DFT results

1. Al$_2$Ga$_2$N$_3$Sb (Cm, #8): r²SCAN+rVV10 cell volume per atom 17 Å^3/atom
2. As$_2$In$_3$N (Imm2, #44): r²SCAN cell volume per atom 23 Å^3/atom
3. Fe$_2$Pd$_6$V (Fmmm, #69), uniaxially strained by -2% along [001]: PET-OMat-S (machine-learned potential) cell volume per atom 14 Å^3/atom
4. Co$_7$Rh (Fm$\bar{3}$m, #225): DFT-LDA cell volume per atom 10 Å^3/atom
5. CuMg$_2$O$_4$Pb (Pmm2, #25): rev-vdW-DF2 cell volume per atom 15 Å^3/atom
6. Co$_4$Fe$_8$Ge$_3$Pb (P$\bar{4}$3m, #215): HISS (remark: doubtful) cell volume per atom 14 Å^3/atom
7. Ge$_2$La$_2$Lu$_2$O (I4/mmm, #139): r²SCAN cell volume per atom 23 Å^3/atom
8. KNbO$_6$Ti$_2$ (C2/m, #12): SevenNet-0 (machine-learned potential) cell volume per atom 13 Å^3/atom
9. Hf2S (P63/mmc): r²SCAN+SOC cell volume per atom 19 Å^3/atom
10. Pb$_5$S$_7$Sn$_2$ (Immm, #71): r²SCAN cell volume per atom 26 Å^3/atom
11. PtS$_6$SnTi (P3m1, #156), (0001) plane strained biaxially by +1.6%: rev-vdW-DF2 cell volume per atom 21 Å^3/atom
12. Ge$_3$Mo$_5$ (I4/mcm, #140), uniaxially strained by -1.5% along [110]: GGA-PBEsol cell volume per atom 15 Å^3/atom
13. ScGaInBN4 (Pm): GGA-PBEsol cell volume per atom 11 Å^3/atom
14. MgAl2SnO6 (P-3m1), at 6 GPa: PBEsol+D3 cell volume per atom 10 Å^3/atom
15. Ca$_4$Pd$_3$PtZn$_2$ (C2, #5): GGA-PBEsol cell volume per atom 21 Å^3/atom
16. Ag$_2$CdSe$_4$Si (Pmn2$_1$, #31): GGA-PBEsol cell volume per atom 25 Å^3/atom
17. TaNb6Co6 (R-3m): r²SCAN cell volume per atom 14 Å^3/atom
18. Li$_3$O$_4$Sb (I4/mmm, #139): GGA-PBEsol cell volume per atom 9 Å^3/atom; vs measured: Li3O4Sb (P2/c): volume = 9.49 Å³/atom (293 K, diffraction)
19. FeMn$_8$MoTi$_{10}$ (I4/mmm, #139): GGA-PBEsol cell volume per atom 13 Å^3/atom
20. As$_2$PbSn$_4$ (P1, #1): HSE cell volume per atom 31 Å^3/atom
21. Au$_2$Ni (C2/m, #12), P = 4 GPa: GGA-PBEsol cell volume per atom 14 Å^3/atom
22. CCr$_2$Zn (R$\bar{3}$m, #166): SevenNet-0 (machine-learned potential) cell volume per atom 12 Å^3/atom
23. InS (Pnnm), +1.5% uniaxial strain along [100]: GGA-PBEsol (remark: doubtful: it relaxed to a cell whose proportions differ from the given one's by over 8%) cell volume per atom 23 Å^3/atom; vs measured: unstrained InS (Pnnm): volume = 23.29 Å³/atom (diffraction)
24. HfS$_2$ (P6$_3$/mmc, #194): rev-vdW-DF2 cell volume per atom 22 Å^3/atom
25. AsSeU (P4/nmm, #129): GGA-PBEsol cell volume per atom 21 Å^3/atom; vs measured: volume = 22.11 Å³/atom (diffraction)
26. Pt$_3$S$_5$Se$_5$Zr$_2$ (P3m1, #156): rev-vdW-DF2 cell volume per atom 21 Å^3/atom
27. CKNO (R3m, #160): GGA-PBEsol cell volume per atom 20 Å^3/atom
28. CoYZn$_4$ (F$\bar{4}$3m, #216), P = 5 GPa: HSE cell volume per atom 15 Å^3/atom
29. ordered Mg$_{0.25}$Cd$_{0.25}$Zn$_{0.25}$Hg$_{0.25}$S (Pmm2, #25): r²SCAN cell volume per atom 23 Å^3/atom
30. Fe$_4$GaV$_3$ (Pmmm, #47): GGA-PBEsol cell volume per atom 11 Å^3/atom
31. W3TaB4 (Amm2), +1% biaxial strain in the (100) plane: GGA-PBEsol cell volume per atom 11 Å^3/atom
32. ordered CdAl$_{0.5}$In$_{1.5}$S$_4$ (R$\bar{3}$m, #166): HSE cell volume per atom 22 Å^3/atom